DFT results

Formula; Symmetry; System; measured; Theory; Remark; Result
monoclinic NiPS3; No. 12; -; ordered moment 1.05 μB (monoclinic layered honeycomb, for Ni, quoted from earlier experiment); LDA; not the ground state; "density of states within about 0.2 eV of the Fermi level 0.623 states/eV per atom; largest spin moment on one atom 0.001 μB"
CoFe; -; (110) slab, thickness ≈ 10 Å, Ti substituted for the outermost Fe; -; r2SCAN; doubtful; "density of states within about 0.2 eV of the Fermi level 0.448 states/eV per atom; spin polarisation near the Fermi level 9.87 %; largest spin moment on one atom 3.115 μB"